LiNaH$_{4}$N$_{2}$ (Fdd2), (010) surface plane, 6.3 Å film
functional: PBE
conduction band minimum below the vacuum level: 1.49 eV

GeCr$_{2}$SiTe$_{6}$ (R3), 2D sheet, 1 layer
functional: PBE+D3(BJ)
conduction band minimum below the vacuum level: 4.52 eV

γ-InSe, 2D sheet, 2 layers
functional: LDA
conduction band minimum below the vacuum level: 4.70 eV
measured: InSe (layered, R3m): electron affinity = 4.45 eV (few layers)

ZnSiN$_{2}$ (R3m), (11$\bar{2}$0) surface plane, 4.6 Å film
functional: PBE
conduction band minimum below the vacuum level: 4.48 eV